GW (G₀W₀@PBE) gives zincblende magnesium telluride a calculated band gap of 3.52 eV. Experiment gives it a band gap of 3.6 eV.
HSE06 predicts that rutile GeO2 in P42/mnm has a calculated band gap of 3.43 eV. As measured, it has a band gap of 4.68 eV (rutile, 10 K, optical absorption).
PBE0@PBE gives ordered Mg0.5Zn0.5O in R3m a calculated band gap of 4.07 eV. In experiments on Mg0.5Zn0.5O (alloy, P63mc), the band gap is 4.5 eV (film).
PBE+D3 gives zinc-blende gallium phosphide(110) in F-43m (t_film = 7.8 Å) a calculated band gap of 1.29 eV. When bulk GaP (zinc blende, F-43m) is measured, the band gap is 2.26 eV (indirect).
LDA predicts that Hf3CN2(001) in Immm (t_film = 9.6 Å) has a calculated band gap of 0.00 eV.
revPBE gives C49 titanium disilicide(001) in Cmcm (t_film = 10.6 Å) a calculated band gap of 0.00 eV. Measurements on bulk TiSi2 (C49, Cmcm) find a band gap of 0 eV (metallic, no gap).
HSE06@PBE gives a two-dimensional crystal of PbSnO2 a calculated band gap of 3.29 eV.
PBEsol gives carbon in Fd-3m a calculated band gap of 4.03 eV. Experiment gives it a band gap of 5.47 eV (diamond, undoped).
LAK predicts that t-zirconia(100) (t_film = 7.2 Å) has a calculated band gap of 4.08 eV. Measurements on bulk ZrO2 (tetragonal, P42/nmc) find a band gap of 5.8 eV.
PBE+D3 predicts that β-silicon nitride(0001) (t_film = 7.3 Å) has a calculated band gap of 1.87 eV. Experimentally, bulk Si3N4 (amorphous) has a band gap of 5.0 eV (298 K).
PBE predicts that Rb2SnBrCl5 in I4mm has a calculated band gap of 2.17 eV.
WC gives ZrWC2(11-20) in P-6m2 (t_film = 9.3 Å) a calculated band gap of 0.00 eV.
PBE predicts that ordered Ta0.25Nb0.75O2(010) in Cmmm (t_film = 3.5 Å) has a calculated band gap of 0.00 eV.
r2SCAN gives NaAgPtH4 in I-4m2 a calculated band gap of 0.45 eV.
HSE06+D3(BJ) predicts that Li4SrN2 in I4_1/amd has a calculated band gap of 1.93 eV.
HSE06 predicts that corundum-type indium oxide(0001) in R-3c (t_film = 4.8 Å) has a calculated band gap of 2.64 eV. When bulk In2O3 (corundum (α), R-3c) is measured, the optical gap is 3.7 eV.
LDA predicts that hafnium silicate(110) in I4_1/amd (t_film = 4.7 Å) has a calculated band gap of 4.01 eV. Measurements on bulk HfSiO4 (amorphous) find a band gap of 6.0 eV.
PBE gives w-boron nitride(11-20) (t_film = 3.8 Å) a calculated band gap of 2.16 eV. In the lab, bulk BN (phase not stated) shows a band gap of 6.4 eV (300 K, indirect).
r2SCAN gives ordered Hf0.5Zr0.5Se2(11-20) in R-3m (t_film = 5.0 Å) a calculated band gap of 0.00 eV.
LDA gives a two-dimensional crystal of BiSbTe3 in R3m (thickness 1 layer) a calculated band gap of 0.75 eV.
PBEsol predicts that BaSbBr(010) in Fdd2 (t_film = 12.8 Å) (remark: doubtful: the gap is so narrow that the bands may be crossed or inverted) has a calculated band gap of 0.12 eV.
PBEsol predicts that the (010) surface of baddeleyite-type TiO2 in P21/c (4.9 Å film) has a calculated band gap of 2.88 eV. As measured, bulk TiO2 (anatase, I41/amd) has a band gap of 3.3 eV (298 K, stated as direct).
PBEsol gives ordered InP0.75Sb0.25 in I-42m a calculated band gap of 0.17 eV.
PBEsol gives the (10-10) surface of Sc2YN3 in P-3m1 (8.5 Å film) a calculated band gap of 0.00 eV.
PBE+D3(BJ) gives NaInH2O2 in C2 a calculated band gap of 0.00 eV.
HSE06@PBE predicts that the (100) surface of Si3GeSn2 in Imm2 (4.1 Å film, hydrogen-capped) has a calculated band gap of 2.11 eV.
HSE06 gives ordered CdS0.5Se0.5(11-20) in P3m1 (t_film = 4.2 Å) a calculated band gap of 3.22 eV.
PBE+D3(BJ) gives Ga6As2PSb3 in P31m a calculated band gap of 0.00 eV.
PBE predicts that ordered Cd0.8Zn0.2Te in Imm2 has a calculated band gap of 0.63 eV. Measurements on Cd0.8Zn0.2Te (alloy, F-43m) find a band gap of 1.57 eV (300 K, optical transmission cut-on).
HSE06 gives LiMgH3(11-20) in R3c (t_film = 9.9 Å) a calculated band gap of 4.02 eV.
PBE+D4 gives cubic indium phosphide(110) in F-43m (t_film = 18.7 Å) a calculated band gap of 1.00 eV. Experimentally, bulk InP (F-43m) has a band gap of 1.41 eV (direct).
LDA predicts that barium carbonate(11-20) in R3m (t_film = 5.4 Å) has a calculated band gap of 4.07 eV.